Simulation summary

| crystal | space group | case | method | result | experiment |
|---|---|---|---|---|---|
| Na3As-type lithium phosphide | - | under biaxial strain of +0.5% in the (11$\bar{2}$0) plane | PBEsol | lattice parameter a 4.216 Å; lattice parameter c 7.546 Å; ρ$_{calc}$ 1.486 g/cm3; average nearest-neighbor distance ⟨d$_{NN}$⟩ 2.466 Å; shortest P–X distance (X in the first shell) 2.428 Å; first-shell P bond distance (max.) 2.746 Å | unstrained Li3P (Na3As type, P63/mmc): a = 4.273 Å; unstrained Li3P (hexagonal, P63/mmc): density = 1.43 g/cm³ |
| cubic silver(I) oxide | - | at 6 GPa | r2SCAN | lattice parameter a 4.658 Å; ρ$_{calc}$ 7.616 g/cm3; average nearest-neighbor distance ⟨d$_{NN}$⟩ 2.017 Å; shortest Ag–X distance (X in the first shell) 2.017 Å; first-shell Ag bond distance (max.) 2.017 Å; (V − V$_0$)/V$_0$ -5.938 % | Ag2O (C3 (cuprite type), Pn-3m) at ambient pressure: a = 4.74 Å (diffraction); Ag2O (Pn-3m) at ambient pressure: density = 7.14 g/cm³ (298 K) |
| tetragonal InAl$_2$BN$_4$ | P$\bar{4}$2m, tetragonal | +2% uniaxial strain parallel to [001] | PBEsol | lattice parameter a 4.346 Å; lattice parameter c 4.356 Å; ρ$_{calc}$ 4.756 g/cm3; average nearest-neighbor distance ⟨d$_{NN}$⟩ 1.775 Å; shortest B–X distance (X in the first shell) 1.654 Å; first-shell B bond distance (max.) 1.654 Å | - |
| MgHgS2 | P-4m2 | +1% biaxial strain in the (001) plane | PBEsol | lattice parameter a 4.154 Å; lattice parameter c 5.562 Å; ρ$_{calc}$ 5.000 g/cm3; average nearest-neighbor distance ⟨d$_{NN}$⟩ 2.476 Å; shortest Hg–X distance (X in the first shell) 2.550 Å; first-shell Hg bond distance (max.) 2.550 Å | - |
| zircon-type lutetium orthovanadate | - | - | PBEsol | lattice parameter a 7.018 Å; lattice parameter c 6.187 Å; ρ$_{calc}$ 6.320 g/cm3; average nearest-neighbor distance ⟨d$_{NN}$⟩ 1.798 Å | a = 7.027, c = 6.231 Å (295 K, powder XRD), density = 6.23 g/cm³ (zircon type) |
| marshite (copper iodide) | - | - | PBEsol | lattice parameter a 5.943 Å; ρ$_{calc}$ 6.027 g/cm3; average nearest-neighbor distance ⟨d$_{NN}$⟩ 2.573 Å; mean bond length at the I site for 4-fold coordination 2.573 Å | a = 6.06 Å (zincblende), density = 5.686 g/cm³ (zincblende, 300 K, X-ray) |
| wurtzite ZnTe | P63mc | - | PBEsol | lattice parameter a 4.280 Å; lattice parameter c 7.046 Å; ρ$_{calc}$ 5.732 g/cm3; average nearest-neighbor distance ⟨d$_{NN}$⟩ 2.627 Å | a = 4.31, c = 7.09 Å (hexagonal high-temperature form, high-temperature form, above 430 C); ZnTe (cubic, F-43m): density = 5.72 g/cm³ (298 K) |
| sodium chloride (NaCl) | - | at 6 GPa | PBEsol | lattice parameter a 5.309 Å; ρ$_{calc}$ 2.594 g/cm3; average nearest-neighbor distance ⟨d$_{NN}$⟩ 2.655 Å; shortest Na–X distance (X in the first shell) 2.655 Å; first-shell Na bond distance (max.) 2.655 Å; (V − V$_0$)/V$_0$ -14.28 % | NaCl (Fm-3m) at ambient pressure: a = 5.64 Å (298 K); NaCl (face-centred cubic, Fm-3m) at ambient pressure: density = 2.16 g/cm³ |
| tetragonal ZrTa$_2$C$_3$ | I4/mmm, tetragonal | - | PBEsol | lattice parameter a 3.191 Å; lattice parameter c 13.50 Å; ρ$_{calc}$ 11.82 g/cm3; average nearest-neighbor distance ⟨d$_{NN}$⟩ 2.225 Å | - |
| trigonal TiWN | P3m1, trigonal | - | PBEsol | lattice parameter a 2.979 Å; lattice parameter c 4.654 Å; ρ$_{calc}$ 11.41 g/cm3; average nearest-neighbor distance ⟨d$_{NN}$⟩ 2.073 Å | - |
| rock-salt SrS | Fm-3m | -1.2% uniaxial strain along [111] | PBEsol | lattice parameter a 5.967 Å; ρ$_{calc}$ 3.743 g/cm3; average nearest-neighbor distance ⟨d$_{NN}$⟩ 2.983 Å; shortest Sr–X distance (X in the first shell) 2.983 Å; first-shell Sr bond distance (max.) 2.983 Å; mean strain normal to the load axis 0.354 % | unstrained SrS (Fm-3m): a = 6.015 Å; unstrained SrS (cubic, Fm-3m): density = 3.7 g/cm³ (288 K) |
| Sr3NBi | Pm-3m | - | PBEsol | lattice parameter a 5.179 Å; ρ$_{calc}$ 5.806 g/cm3; average nearest-neighbor distance ⟨d$_{NN}$⟩ 2.804 Å; mean bond length at the Sr site for 2-fold coordination 2.590 Å | a = 5.207 Å (cubic antiperovskite) |
| zinc-blende boron phosphide | F$\bar{4}$3m, cubic | - | PBEsol | lattice parameter a 4.521 Å; ρ$_{calc}$ 3.004 g/cm3; average nearest-neighbor distance ⟨d$_{NN}$⟩ 1.958 Å | a = 4.538 Å (sphalerite, 298 K, low-temperature form), density = 2.97 g/cm³ (cubic) |
| CuAu-ordered In$_{0.5}$Ga$_{0.5}$P | P$\bar{4}$m2, tetragonal | under biaxial strain of -1% in the (001) plane | PBEsol | lattice parameter a 3.951 Å; lattice parameter c 5.747 Å; ρ$_{calc}$ 4.562 g/cm3; average nearest-neighbor distance ⟨d$_{NN}$⟩ 2.409 Å; shortest In–X distance (X in the first shell) 2.517 Å; first-shell In bond distance (max.) 2.517 Å | - |
| hexagonal Ti$_2$Sn | P6$_3$/mmc, hexagonal | - | PBEsol | lattice parameter a 4.693 Å; lattice parameter c 5.568 Å; ρ$_{calc}$ 6.707 g/cm3; average nearest-neighbor distance ⟨d$_{NN}$⟩ 2.734 Å | a = 4.65 Å (hP6) |
| trigonal TaWMo | P3m1, trigonal | - | PBEsol | lattice parameter a 4.489 Å; lattice parameter c 2.769 Å; ρ$_{calc}$ 15.84 g/cm3; average nearest-neighbor distance ⟨d$_{NN}$⟩ 2.741 Å | - |
| trigonal NiAl$_2$ | P$\bar{3}$m1, trigonal | - | PBEsol | lattice parameter a 2.780 Å; lattice parameter c 6.052 Å; ρ$_{calc}$ 4.618 g/cm3; average nearest-neighbor distance ⟨d$_{NN}$⟩ 2.452 Å | - |
| trigonal cadmium metaarsenate (CdAs$_2$O$_6$) | P$\bar{3}$1m, trigonal | - | PBEsol | lattice parameter a 4.880 Å; lattice parameter c 4.889 Å; ρ$_{calc}$ 5.900 g/cm3; average nearest-neighbor distance ⟨d$_{NN}$⟩ 1.902 Å | a = 4.827, c = 4.866 Å (293 K, diffraction) |
| trigonal ordered Ge$_{0.25}$Si$_{0.75}$ | P3m1, trigonal | - | PBEsol | lattice parameter a 3.871 Å; lattice parameter c 6.393 Å; ρ$_{calc}$ 3.139 g/cm3; average nearest-neighbor distance ⟨d$_{NN}$⟩ 2.371 Å; shortest Si–X distance (X in the first shell) 2.365 Å; first-shell Si bond distance (max.) 2.418 Å | - |
| alpha-nickel(II) sulfide | P6$_3$/mmc, hexagonal | - | PBEsol | lattice parameter a 3.406 Å; lattice parameter c 5.072 Å; ρ$_{calc}$ 5.915 g/cm3; average nearest-neighbor distance ⟨d$_{NN}$⟩ 2.340 Å | a = 3.44 Å (high-temperature form, NiAs type), density = 5.5 g/cm³ (NiAs type) |
| zinc-blende BeS | F-43m | at 6 GPa | PBEsol | lattice parameter a 4.748 Å; ρ$_{calc}$ 2.548 g/cm3; average nearest-neighbor distance ⟨d$_{NN}$⟩ 2.056 Å; shortest Be–X distance (X in the first shell) 2.056 Å; first-shell Be bond distance (max.) 2.056 Å; (V − V$_0$)/V$_0$ -5.389 % | BeS (ZnS type, F-43m) at ambient pressure: density = 2.36 g/cm³; BeS (sphalerite, F-43m) at ambient pressure: a = 4.865 Å (298 K) |
| hcp Re | P63/mmc | - | PBEsol | lattice parameter a 2.751 Å; lattice parameter c 4.442 Å; ρ$_{calc}$ 21.24 g/cm3; average nearest-neighbor distance ⟨d$_{NN}$⟩ 2.730 Å; shortest Re–X distance (X in the first shell) 2.730 Å; first-shell Re bond distance (max.) 2.751 Å | a = 2.76, c = 4.45 Å, density = 21.02 g/cm³ (given as specific gravity) |
| B11 ZrAg | P4/nmm, tetragonal | - | PBEsol | lattice parameter a 3.446 Å; lattice parameter c 6.527 Å; ρ$_{calc}$ 8.530 g/cm3; average nearest-neighbor distance ⟨d$_{NN}$⟩ 2.878 Å | a = 3.47 Å (TiCu type (B11)) |
| zinc-blende GaAs | F-43m | - | PBEsol | lattice parameter a 5.660 Å; ρ$_{calc}$ 5.298 g/cm3; average nearest-neighbor distance ⟨d$_{NN}$⟩ 2.451 Å; shortest As–X distance (X in the first shell) 2.451 Å; first-shell As bond distance (max.) 2.451 Å | a = 5.64 Å (298 K), density = 5.31 g/cm³ (crystalline) |
| hexagonal ScAuGe | P6$_3$mc, hexagonal | under biaxial strain of -3% in the (0001) plane | PBEsol | lattice parameter a 4.181 Å; lattice parameter c 6.970 Å; ρ$_{calc}$ 9.901 g/cm3; average nearest-neighbor distance ⟨d$_{NN}$⟩ 2.605 Å; shortest Ge–X distance (X in the first shell) 2.516 Å; first-shell Ge bond distance (max.) 3.200 Å | unstrained ScAuGe (P63mc): a = 4.308 Å (Guinier powder X-ray diffraction) |
| hcp yttrium | - | at 3 GPa | PBEsol | lattice parameter a 3.512 Å; lattice parameter c 5.497 Å; ρ$_{calc}$ 5.029 g/cm3; average nearest-neighbor distance ⟨d$_{NN}$⟩ 3.415 Å; shortest Y–X distance (X in the first shell) 3.415 Å; first-shell Y bond distance (max.) 3.512 Å | Y (hcp, P63/mmc) at ambient pressure: a = 3.66 Å (298 K); Y (α, hcp, P63/mmc) at ambient pressure: density = 4.478 g/cm³ |
| CdCl2-type CdBr2 | R-3m | - | rev-vdW-DF2 | lattice parameter a 4.008 Å; lattice parameter c 18.85 Å; ρ$_{calc}$ 5.172 g/cm3; average nearest-neighbor distance ⟨d$_{NN}$⟩ 2.802 Å; shortest Cd–X distance (X in the first shell) 2.802 Å; first-shell Cd bond distance (max.) 2.802 Å | a = 3.95 Å, density = 5192 kg/m³ (298 K) |
| rock-salt sodium bromide | Fm$\bar{3}$m, cubic | - | PBEsol | lattice parameter a 5.916 Å; ρ$_{calc}$ 3.301 g/cm3; average nearest-neighbor distance ⟨d$_{NN}$⟩ 2.958 Å | a = 5.95 Å (rock salt, X-ray diffraction), density = 3.2 g/cm³ (cubic, 298 K) |
| half-Heusler TiNiGe | F$\bar{4}$3m, cubic | - | PBEsol | lattice parameter a 5.592 Å; ρ$_{calc}$ 6.808 g/cm3; average nearest-neighbor distance ⟨d$_{NN}$⟩ 2.421 Å; shortest Ge–X distance (X in the first shell) 2.421 Å; first-shell Ge bond distance (max.) 2.421 Å | TiNiGe (NiTiSi type, Pnma): density = 7.11 g/cm³ (293 K, X-ray density, X-ray diffraction) |
| shandite-type Ni3Sn2S2 | R-3m | at 5 GPa | PBEsol | lattice parameter a 5.313 Å; lattice parameter c 12.91 Å; ρ$_{calc}$ 7.538 g/cm3; average nearest-neighbor distance ⟨d$_{NN}$⟩ 2.298 Å; shortest Ni–X distance (X in the first shell) 2.157 Å; first-shell Ni bond distance (max.) 2.157 Å | Ni3Sn2S2 (R-3m) at ambient pressure: a = 5.459, c = 13.169 Å (diffraction); Ni3Sn2S2 (rhombohedral, R-3m) at ambient pressure: density = 6.97 g/cm³ (calculated from X-ray cell) |
| half-Heusler LuNiSb | F$\bar{4}$3m, cubic | - | PBEsol | lattice parameter a 6.184 Å; ρ$_{calc}$ 9.983 g/cm3; average nearest-neighbor distance ⟨d$_{NN}$⟩ 2.678 Å | a = 6.219 Å (diffraction) |
| trigonal silver aluminium sulfide (AgAlS$_2$) | P3m1, trigonal | - | PBEsol | lattice parameter a 3.496 Å; lattice parameter c 6.757 Å; ρ$_{calc}$ 4.621 g/cm3; average nearest-neighbor distance ⟨d$_{NN}$⟩ 2.398 Å; shortest Ag–X distance (X in the first shell) 2.392 Å; first-shell Ag bond distance (max.) 2.649 Å | a = 3.5, c = 6.84 Å (diffraction); AgAlS2 (chalcopyrite, I-42d): density = 3.94 g/cm³ |